Simulation summary

We ran rSCAN on pyrite-type GeN2 [Pa-3] and found that its theoretical smallest direct gap is 3.379 eV.

When InSn [P-6m2, no. 187] is calculated with RPA@r2SCAN, the energy of formation is 0.08 eV per atom.

When K2Au [P6/mmm, no. 191] is calculated with rMS-RPBEl, the density of states within about 0.2 eV of the Fermi level is 0.402 states/eV per atom and the mean Fermi velocity is 6.270 10⁵ m/s.

When KLiSn4Br10 [I422] is calculated with MACE-MPA-0 (machine-learned potential), the volume is 32.8 Å³ per atom.

When Ba2LaSbO6 [R-3] (-1% biaxial strain in the (0001) plane) is calculated with PBEsol, the static permittivity is 24.5. In experiments on unstrained Ba2LaSbO6 (R-3), the static permittivity is 15.8 (polycrystal, resonant modes of a filled microwave cavity).

When Ru2Co3Si10 [R-3m, no. 166] is calculated with PBEsol, the volume is 13.4 Å³ per atom.

When BaInSn4 [Immm] is calculated with MACE-MPA-0 (machine-learned potential), the energy of formation is -0.31 eV per atom.

When KNaMnH6 [P4/nmm] is calculated with HSE06+SOC, the theoretical band gap is 3.98 eV.

We ran r2SCAN+rVV10 on C5FeSe5 [C2/c, no. 15] and found that its theoretical band gap is 1.70 eV.

We ran SCAN on NbB4 [Immm, no. 71] (remark: doubtful: it includes the strain energy of another functional's geometry) and found that its energy of formation is -0.04 eV per atom.

We ran SevenNet-0 (machine-learned potential) on Co6GaAl5 [Cmmm, no. 65] and found that its energy of formation is -0.59 eV per atom.

When CoNi3In2 [Cm] is calculated with PBEsol, the net moment is 0.24 μB per atom.

When Ga2AlAs3 [Cmc2_1, no. 36] is calculated with HSE06, the theoretical smallest direct gap is 1.737 eV.

We ran r2SCAN on TlAu2BiCl6 [R-3] and found that its theoretical smallest direct gap is 2.589 eV.

When Sc2Ni6B [Fm-3m, no. 225] (+1.6% strain applied along the [110] axis) is calculated with rMS-RPBEl, the theoretical band gap is 0.00 eV.

We ran vdW-DF2 on FePtAgCu [I-4m2] and found that its net moment is 0.82 μB per atom.